DFT results

PET-MAD-S 1.6 (machine-learned potential) gives Li4NbO4 (space group I4/m) (+1.5% strain applied along the [100] axis) an energy relative to the unstrained cell of 0.521 meV/atom and a uniaxial stress, positive in tension of 1.150 GPa. DFT-PBE gives NbW3Se8 (space group Imm2) (under 6 GPa) (remark: doubtful) a density of states within about 0.4 eV of the Fermi level of 0.259 states/eV per atom. LDA (VWN) gives 1T-TiSe2 (space group P-3m1) (under 1 GPa) a density of states within about 0.2 eV of the Fermi level of 0.330 states/eV per atom and a mean Fermi velocity of 4.387 10⁵ m/s. vdW-DF2 gives ZrPI (space group P3m1) a bulk modulus of 26 GPa. GW (G0W0 from PBE) gives Ga2AlP3 (space group P3m1) a calculated band gap of 2.15 eV. DFT-PBEsol gives MoCu (space group P4/nmm) (remark: without LO-TO splitting) a top optical phonon of 281 cm-1. In experiments on unstrained CaMg2Sb2 (P-3m1), the longitudinal speed of sound is 4.33 km/s (polycrystal) and the transverse speed of sound is 2.716 km/s (polycrystal). MACE-MPA-0+D3(BJ) (machine-learned potential) gives CaMg2Sb2 (space group P-3m1) (on the lattice of CaMg2Bi2) an elastic constant C44 of 26.00 GPa, a Poisson's ratio (Hill average) of 0.226, a longitudinal speed of sound in a polycrystal of 4.220 km/s, a transverse speed of sound in a polycrystal of 2.512 km/s and an elastic Debye temperature of 268.8 K. DFT-r2SCAN predicts that ordered PbHf0.5Zr0.5O3 (space group Fm-3m) has a calculated smallest direct gap of 2.892 eV. revPBE gives RuAg (space group P4/mmm) a density of states within about 0.2 eV of the Fermi level of 1.504 states/eV per atom and a mean Fermi velocity of 3.449 10⁵ m/s. PET-OMat-S (machine-learned potential) predicts that InAl2N3 (space group Cmc21) (biaxially strained by +1% in the (001) plane) has an energy relative to the unstrained cell of 2.815 meV/atom and a mean in-plane stress, positive in tension of 3.612 GPa. As measured, W (Im-3m) has a C44 of 153 GPa (single crystal), a Poisson's ratio of 0.27 (polycrystal, 298 K), a longitudinal speed of sound of 5.41 km/s (bulk (plate) velocity, drawn), a transverse speed of sound of 2.909 km/s (cubic, 0 K) and a Debye temperature of 400 K (compiled low-temperature limit). DFT-PBEsol gives W (space group Im-3m) an elastic constant C44 of 151.6 GPa, a Poisson's ratio (Hill average) of 0.291, a longitudinal speed of sound in a polycrystal of 5.253 km/s, a transverse speed of sound in a polycrystal of 2.850 km/s and an elastic Debye temperature of 377.9 K. PET-OMat-S (machine-learned potential) gives Pt3Fe (space group Pm-3m) (constrained to the Co3Fe lattice) (remark: without LO-TO splitting) a top optical phonon of 376 cm-1. PBE+D3(BJ) gives ZrCl4 (space group P2/c) (+2.4% biaxial strain in the (010) plane) (remark: without LO-TO splitting) a top optical phonon of 393 cm-1. DFT-PBEsol predicts that In5GaNAs5 (space group Cm) has a lattice constant a of 15.29 Å, a lattice constant b of 4.135 Å, a lattice constant c of 9.738 Å, a density of 5.781 g/cm³, a mean distance to the nearest neighbour of 2.420 Å and a β of the conventional cell of 105.5 °. DFT-PBE predicts that PbB2GeO6 (space group R-3) has a mean electron mass of 0.56 m_e. PET-MAD-S 1.6 (machine-learned potential) gives tetragonal PtS (biaxially strained by -0.75% in the (001) plane) an energy relative to the unstrained cell of 0.875 meV/atom and a mean in-plane stress, positive in tension of -1.000 GPa.